Computed values

Q: What does PBE give for Sc2GaAlO6 [Cm] (at 5 GPa)?
A: The volume is 10.9 A^3/atom.

Task: estimate the PBE result for aluminium nitride (AlN) [F-43m, cubic] (uniaxial strain ∥ [001]: -1%).
Answer: volume 10.6 A^3/atom
As measured, unstrained AlN (P63mc) has a volume of 10.43 Å³/atom (diffraction).

Task: estimate the PBEsol result for OsZrBa3O7 [I4mm, tetragonal].
Answer: volume 14.8 A^3/atom

Task: estimate the PBE+D3 result for aluminium antimonate (AlSbO4) [P3_121, trigonal] (+3% isotropic strain within the (0001) plane).
Answer: volume 15.4 A^3/atom

Task: estimate the EAM (force field) result for MgPb [Pmma] (-1% uniaxial strain along [010]) (remark: doubtful: it relaxed to a cell whose proportions differ from the given one's by over 8%).
Answer: volume 25.6 A^3/atom

Q: What does PBE+D3(BJ) give for Ag4Li2S3 [P-3m1, trigonal]?
A: The volume is 17.2 A^3/atom.

Task: estimate the rigid-ion Morse (force field) result for ZrTiO4 [I-4m2].
Answer: volume 12.9 A^3/atom

Task: estimate the PBE result for Li8CoO6 [P63cm].
Answer: volume 9.5 A^3/atom

Task: estimate the PBE result for TaWCrC [P-3m1].
Answer: volume 13.1 A^3/atom

Q: What does PBE give for GaCr3O [Pm-3m, cubic] (under 5 GPa pressure)?
A: The volume is 11.0 A^3/atom.

Task: estimate the LDA result for PbSnSe2 [R-3m].
Answer: volume 26.4 A^3/atom

Q: What does rev-vdW-DF2 give for WTaS2Se2 [P-6m2, hexagonal]?
A: The volume is 19.9 A^3/atom.